gold copper tin telluride Au2CuSnTe4 (space group I-42m)
functional: OFR2
computed band gap: 0.0 eV

TiWCo9Cu intermetallic (space group R3m), +0.75% uniaxial strain along [1-100]
functional: DFT-PBEsol
average Poisson strain: -0.229 %

Mg4Ag3 intermetallic (space group I4/mmm)
functional: OFR2
near-Fermi-level density of states (DOS, window half-width ≈ 0.2 eV): 0.276 states/eV per atom

SnPb5O8 (space group P-1)
functional: PBE0
computed minimum direct energy gap: 4.441 eV
median optical transition energy: 7.331 eV

cesium titanium selenide CsTiSe2 (space group C2/c), -3% biaxial strain in the (100) plane
functional: DFT (r2SCAN)
atomic volume: 35 Å³/atom

rock-salt CaO (space group Fm-3m), -2.4% uniaxial strain along [110]
functional: r2SCAN+rVV10
computed band gap: 4.1 eV
observed: unstrained CaO (rocksalt, Fm-3m): band gap 6.9 eV

Cr7Sn intermetallic (space group I4/mmm)
functional: DFT-PBEsol
remark: doubtful
near-Fermi-level density of states (DOS, window half-width ≈ 0.2 eV): 0.516 states/eV per atom
electron spin polarization in an energy window around EF: -34.54 %
Hill shear modulus: 110.0 GPa
VRH Young's modulus: 273.4 GPa
single-crystal elastic constant C11: 310.2 GPa
single-crystal elastic constant C12: 113.0 GPa

ordered Mo3Sn0.5Si0.5 (space group P4/mmm)
functional: MS0
atomic volume: 16 Å³/atom

CrPt6Cu intermetallic (space group P4/mmm), P4/mmm order with 33% unlike pairs
functional: DFT (r2SCAN)
total magnetic moment per atom: 0.3 Bohr magnetons per atom

BeHg4Se2Te3 (space group R3m)
functional: GAM
computed band gap: 0.0 eV

titanium iron nitride Ti2FeN (space group P6_3/mmc)
functional: TM
total magnetic moment per atom: 0.2 Bohr magnetons per atom

lanthanum yttrium antimonide La5Y3Sb8 (space group R-3m), +2.25% biaxial strain in the (0001) plane
functional: DFT (r2SCAN)
unit-cell edge length a: 9.305 angstrom
length of lattice vector c: 21.80 angstrom
crystallographic density Dx: 5.897 g/cm³
average nearest-neighbor distance: 3.216 angstrom
shortest La–neighbor distance in the first coordination shell: 3.241 angstrom
maximum first-shell bond length around lanthanum: 3.298 angstrom

VMo2S4 (space group C2/m), -1.2% uniaxial strain along [001]
functional: DFT-PBEsol
maximum first-shell bond length around sulfur: 2.538 angstrom
average Poisson strain: 0.360 %

palladium tin germanide Pd5SnGe (space group P4/mmm)
functional: optB88-vdW
near-Fermi-level density of states (DOS, window half-width ≈ 0.2 eV): 0.176 states/eV per atom

copper indium germanide Cu9In2Ge (space group I4/mmm), I4/mmm order with 67% unlike pairs
functional: DFT (r2SCAN)
remark: doubtful
near-Fermi-level density of states (DOS, window half-width ≈ 0.4 eV): 0.267 states/eV per atom
configurational energy (P4/mmm ordering taken as zero): 11.19 meV atom⁻¹

gold tantalum hydride AuTaH6 (space group R-3m)
functional: rSCAN
computed band gap: 0.0 eV

copper zinc silicide Cu2ZnSi2 (space group C2/m), +2% biaxial strain in the (001) plane, other dimensions held
functional: DFT (LDA)
computed band gap: 0.0 eV

lutetium scandium niobium oxide Lu2ScNbO7 (space group Cmcm)
functional: MACE-MPA-0 (machine-learned potential)
lowest zone-centre optic mode frequency (negative when imaginary): -213.9 1/cm

CoNiSi2 (space group P21)
functional: DFT-PBEsol
atomic volume: 11 Å³/atom

iridium ruthenium oxide IrRuO3 (space group Pm-3m)
functional: BEEF-vdW
remark: doubtful
near-Fermi-level density of states (DOS, window half-width ≈ 0.2 eV): 1.268 states/eV per atom
electron spin polarization in an energy window around EF: -40.73 %
largest atomic spin magnetic moment: 1.979 μB

Rn (space group Fm-3m)
functional: PET-MAD-S 1.6+D3(BJ) (machine-learned potential)
atomic volume: 67 Å³/atom

thulium nickel germanide TmNiGe (space group P6_3/mmc)
functional: HISS
total magnetic moment per atom: 0.7 Bohr magnetons per atom

TiBa2GeO6 (space group P4/mmm)
functional: rigid-ion Morse (force field)
atomic volume: 12 Å³/atom

Zn2GaMg (space group Pmma), -2% uniaxial strain along [001]
functional: DFT-PBEsol
atomic volume: 16 Å³/atom

cesium magnesium calcium arsenide CsMg2Ca2As3 (space group Pmmm)
functional: TASK
computed band gap: 2.0 eV

calcium silver silicide CaAg2Si2 (space group I4/mmm), -1.2% biaxial strain in the (100) plane
functional: hybrid DFT (HSE06)
near-Fermi-level density of states (DOS, window half-width ≈ 0.2 eV): 0.240 states/eV per atom
energy relative to the unstrained structure: 3.112 meV atom⁻¹
average in-plane stress (tensile positive): -2.228 GPa

WFeRu6 (space group P4/mmm)
functional: hybrid DFT (HSE06)
remark: not the ground state
total magnetic moment per atom: 0.5 Bohr magnetons per atom

silver copper selenide Ag3CuSe2 (space group R32), -0.5% biaxial strain in the (11-20) plane
functional: hybrid DFT (HSE06)
computed minimum direct energy gap: 0.767 eV
energy relative to the unstrained structure: 0.298 meV atom⁻¹
average in-plane stress (tensile positive): -0.436 GPa

scheelite-type BaMoO4 (space group I41/a), -3% biaxial strain in the (001) plane
functional: DFT (r2SCAN)
atomic volume: 16 Å³/atom
observed: unstrained BaMoO4 (I41/a): volume 16.67 Å³/atom (298 K, diffraction)

Ti2Ir (space group Fd-3m), +1.2% biaxial strain in the (111) plane
functional: DFT-PBEsol
atomic volume: 16 Å³/atom

Ti3Mo5 (space group Cmmm)
functional: EAM (force field)
Hill shear modulus: 93.35 GPa
VRH Young's modulus: 241.2 GPa
Poisson's ratio (Voigt–Reuss–Hill average): 0.292
aggregate compressional wave velocity VP: 6.303 km s⁻¹
transverse acoustic velocity vT in polycrystalline form: 3.418 km s⁻¹
θD^el: 448.8 K

Ti2TaSe4Te2 (space group P3m1)
functional: HSE06+D3(BJ)
computed band gap: 0.0 eV